Computed values

| compound | space group | system | method | remark | atomic volume [Å^3/atom] | lab value |
|---|---|---|---|---|---|---|
| KNbO3 | Amm2 | +1.6% biaxial strain in the (010) plane | optB88-vdW | - | 13.6 | unstrained KNbO3 (Amm2): volume 12.94 Å³/atom (diffraction) |
| Al2PSb | R3m | - | PET-MAD-S 1.6+D3(BJ) (machine-learned potential) | - | 24.4 | - |
| Mg3Cu2Tl | P4/mmm | - | TM | doubtful: the cell isn't fully relaxed | 17.7 | - |
| monoclinic La₄AsPBr₄ | C2/m | - | HSE06+D3(BJ) | - | 30.3 | - |
| Zn6Se5O | Pm | - | SevenNet-0 (machine-learned potential) | - | 21.5 | - |
| tetragonal Pb₄S₃Se | P4/mmm | - | MACE-MPA-0 (machine-learned potential) | - | 28.0 | - |
| orthorhombic WRuIrCo | Pmmm | - | HSE06 hybrid DFT | - | 13.2 | - |
| rhombohedral HfSeH₂ | R3m | -2.25% (0001) biaxial strain | BLYP | - | 12.2 | - |
| CuAu-ordered CuInS2 | P-4m2 | +3% biaxial strain in the (110) plane | GGA-PBEsol | - | 21.1 | unstrained CuInS2 (I-42d): volume 21.20 Å³/atom (diffraction) |
| zinc-blende AlP | F4̄3m | - | r2SCAN-L | - | 20.3 | - |
| ZrGaAl | Pmma | - | r2SCAN meta-GGA | - | 17.9 | - |
| orthorhombic In₂GaSb₃ | Cmc2₁ | - | PET-MAD-S 1.6 (machine-learned potential) | - | 32.9 | - |
| monoclinic BaSr₄O₅ | C2/m | - | GGA-PBEsol | - | 17.6 | - |
| cubic BaY₃Pd | Pm3̄m | - | PET-OMat-S (machine-learned potential) | - | 35.3 | - |
| tetragonal Ca₄BiS₂I | I4/mmm | - | MS-PBEl | - | 29.9 | - |
| NaLi5O6 | Cm | - | MACE-MPA-0 (machine-learned potential) | - | 10.2 | - |
| Al3GaPAsSb2 | Amm2 | - | HISS | - | 24.9 | - |
| hexagonal-diamond Ge | - | - | BEEF-vdW | - | 24.3 | Ge (Fd-3m): volume 22.64 Å³/atom (298 K, diffraction) |
| tetragonal YNi₂Si₂ | I4/mmm | -1% (110) biaxial strain | r2SCAN meta-GGA | - | 14.6 | unstrained YNi2Si2 (I4/mmm): volume 14.97 Å³/atom (diffraction) |
| rhombohedral Cu₃TaS₃Te | R3m | - | PET-MAD-S 1.6 (machine-learned potential) | - | 22.0 | - |
| anatase-type SnO₂ | I4₁/amd | - | DFT-LDA | - | 13.9 | SnO2 (P42/mnm): volume 11.97 Å³/atom (diffraction) |
| orthorhombic RuNO₂F₆ | Cmmm | at p = 6 GPa | r2SCAN+D3(BJ) | - | 10.9 | - |
| tetragonal Au₃Cu | I4/mmm | -1.2% (100) biaxial strain | r2SCAN meta-GGA | - | 16.1 | unstrained Au3Cu (Pm-3m): volume 17.07 Å³/atom (diffraction) |
| zinc-blende MgSe | F4̄3m | - | GGA-PBEsol | - | 26.2 | - |